r²SCAN gives the (20-21) surface of YGa2Al [P-3m1] an E_surf of 1.01 J m⁻². As measured, TlIO3 (R3m) has a formation enthalpy of -267.4 kJ/mol (298.15 K, evaluated thermochemical data). r²SCAN predicts that TlIO3 [R3m] has an enthalpy of formation of -0.56 eV atom⁻¹. r²SCAN predicts that Rh5Al3 [Cmmm] has a volume per atom of 13.5 Å3/atom. HSE gives CaPdF4 [I4/mcm] a calculated lowest direct bandgap of 3.43 eV. r²SCAN predicts that KY2Bi20Cu12O24Se10(001) [P4mm] (remark: on the K side of (001), C next to Cu, O to Cu and K) has a final-state energy for CO2 dissociation onto adjacent sites (r2SCAN) of -0.33 eV. r2SCAN+rVV10 predicts that DyAl3C3 [Pnma] (remark: 4f moments left out) has a total magnetic moment per atom of 0.00 μ_B/atom. r²SCAN predicts that B2 LuIr has an RMS Fermi velocity vF,rms of 5.65 10⁵ m/s, an ωp,a of 3.94 eV, an ωp (E ∥ b) of 3.94 eV and a plasma energy along the c direction of 3.94 eV. r2SCAN+U predicts that NaMn2FeO6 [P63/mcm] has a volume per atom of 12.6 Å3/atom.